First-principles data

1. Mn4MoNb5 (P4/mmm, no. 123): r2SCAN meta-GGA n(Nb 4d) per atom summed over filled states 4.2, occupied Nb 4d band center relative to the Fermi level -2.58 eV, n(Mo 4d) per atom summed over filled states 5.3, occupied Mo 4d band center relative to the Fermi level -2.17 eV, n(Mn 3d) per atom summed over filled states 5.9, occupied Mn 3d band center relative to the Fermi level -1.77 eV
2. NaCoF3 (Cmcm): HSE06 hybrid DFT magnitude of the largest Co magnetic moment within atomic spheres 2.65 μ_B [lab value: NaCoF3 (Pnma): ordered moment 3.4 μB (for Co, 4.2 K)]
3. Ni3Rh2Ir2 (C2/m): r2SCAN meta-GGA fractional change in magnetic moment per fractional change in volume 5.16, K 263 GPa
4. Al4Ni15Mg (P4/mmm, no. 123): r2SCAN meta-GGA minimum Ni–Al interatomic distance 2.48 angstrom, dNN(Ni–Ni) 2.48 angstrom, minimum Mg–Ni interatomic distance 2.51 angstrom
5. Co5Si (P4/mmm, no. 123): r2SCAN meta-GGA Co 3d projected DOS at the Fermi level (states/eV per Co atom) 0.60, Si 3p projected DOS at the Fermi level (states/eV per Si atom) 0.14
6. PuCuRbTeSe2 (P21/m, no. 11): r2SCAN+rVV10 occupied Pu 5f band center relative to the Fermi level -1.41 eV, n(Te 5s) per atom summed over filled states 1.8, occupied Te 5s band center relative to the Fermi level -10.90 eV, n(Te 5p) per atom summed over filled states 4.6, occupied Te 5p band center relative to the Fermi level -2.35 eV, n(Se 4p) per atom summed over filled states 4.6
7. ZnPt2Cr (I4/mmm, no. 139): r2SCAN meta-GGA fractional change in magnetic moment per fractional change in volume 0.71, K 196 GPa
8. HgPdK2H6 (Fm-3m, no. 225): r2SCAN meta-GGA density of states effective mass for electrons 4.7 mₑ, Nc at room temperature 2.6e+20 cm⁻³, energy separation to the next conduction band 0.00 eV, mh* 0.16 mₑ, m*_DOS,h 0.49 mₑ, effective density of states for holes at room temperature 8.7e+18 cm⁻³
9. CdK2Rb2Sb2 (R-3m, no. 166): r2SCAN+rVV10 volume per atom 47 Å³ per atom
10. RhFeSrAs2 (I-4m2, no. 119): r2SCAN meta-GGA net magnetic moment μ 0.0 Bohr magnetons per atom
11. Lu(NO3)(OH)2 (P21): r2SCAN + SOC energy separation of the spin-split valence bands 7 meV, SOC-induced conduction-band spin splitting 1 meV
12. TiBa2S4 (P21/m, no. 11): r2SCAN+rVV10 shear modulus 16.1 GPa, Young's modulus 41.7 GPa, Poisson's ratio 0.29, D_calc 3.84 g/cm3, K 30.9 GPa, AU 2.1
13. Heusler AlV3: r2SCAN meta-GGA separation of the two highest valence bands in the VBM spin channel 0.41 eV
14. CuIr2Rh3 (P4/mmm, no. 123): r2SCAN meta-GGA volume per atom 14 Å³ per atom
15. NpGdRa2O6 (Fm-3m, no. 225): r2SCAN+U μ0M 0.61 T
16. VNaRbTe3 (Cmcm, no. 63): r2SCAN+rVV10 n(Te 5p) per atom summed over filled states 4.8, tellurium 5p band centre (filled states only, valence band top at zero) -1.99 eV
17. PaF4 (P-421c, no. 114): r2SCAN meta-GGA conduction-band effective mass 14.00 mₑ
18. KAuS (Cmcm): r2SCAN+rVV10 volume per atom 26 Å³ per atom [lab value: volume 26.89 Å³/atom (diffraction)]
19. Rh3Sm7 (P63mc, no. 186): r2SCAN meta-GGA Sm 5d projected DOS at the Fermi level (states/eV per Sm atom) 1.04, Rh 4d projected DOS at the Fermi level (states/eV per Rh atom) 0.24
20. AlGa2Mg5 (P63/mmc, no. 194): r2SCAN meta-GGA Ga 4s projected DOS at the Fermi level (states/eV per Ga atom) 0.047, Ga 4p projected DOS at the Fermi level (states/eV per Ga atom) 0.43, Al 3p projected DOS at the Fermi level (states/eV per Al atom) 0.26
21. SnAg2CaS4 (I222, no. 23): r2SCAN shifted to the HSE06 gap theoretical E_onset − Eg 1.30 eV, direct-transition absorption onset at α = 10 × 10⁴ cm⁻¹ 3.27 eV, optical absorption coefficient for vertical transitions at a wavelength of 589 nm 0.057 per μm, maximum theoretical PV efficiency for a 0.5-micrometer-thick absorber (direct absorption only) 5.5 %
22. MnRaPoO6 (P312, no. 149): r2SCAN meta-GGA density of states effective mass for electrons 0.93 mₑ, Nc at room temperature 2.3e+19 cm⁻³, splitting between the lowest CB and the next like-spin CB 0.64 eV, mh* 23 mₑ, m*_DOS,h 16 mₑ, effective density of states for holes at room temperature 1.6e+21 cm⁻³
23. Bi5Sb2O12 (C2/m, no. 12): r2SCAN meta-GGA VLT (10 nm film) 86 %, spectral width of the hyperbolic regime 0.35 eV, interband ε2 averaged over 800–2500 nm 2.7
24. La4C2S (R-3m, no. 166): r2SCAN+rVV10 Im ε_inter at ħω = 0.5 eV 23, Im ε_inter at ħω = 0.75 eV 16, Im ε_inter at ħω = 1 eV 7.5, Im ε_inter at ħω = 1.25 eV 6.0, Im ε_inter at ħω = 1.5 eV 9.2, Im ε_inter at ħω = 2 eV 13